Compound	Space group	Case	Theory	Calculated smallest direct gap [eV]	expt.
BeZnS2	Pmn21	-	DFT-HSE06	3.896	-
Al4P2AsSb(11-20) slab	#156	8.0 Å film	DFT-HSE06	1.883	-
In2AlNAs2	P3m1	(11-20) surface, 3.9 Å film	HSEsol	2.466	-
alpha-PbO2-type magnesium fluoride(010) slab	-	8.3 Å film	DFT-HSE06	8.603	bulk MgF2 (P42/mnm): band gap = 12.2 eV
Cd2Mg2KAs3(11-20) slab	#166	11.0 Å film	DFT-r2SCAN	1.037	-
Al2Te3	Cc	(010) surface, 6.3 Å film	rev-vdW-DF2	1.173	bulk Al2Te3 (wurtzite, P63mc): optical gap = 2.2 eV (300 K)
AuRbC2	#123	-	DFT-HSE06	3.191	-
RuTaLiSi	#216	-	DFT-r2SCAN	1.869	-
tetragonal hafnium oxide	-	-	optB88-vdW	4.936	HfO2 (monoclinic, P21/c): smallest direct gap = 5.61 eV (powder, 300 K, diffuse reflectance)
LuNbO4 (lutetium niobate)	#12	-	DFT-HSE06	5.448	-
CuLaO3	#57	-	DFT-r2SCAN	1.331	-
In2ScN3	#71	-	DFT-HSE06	2.486	-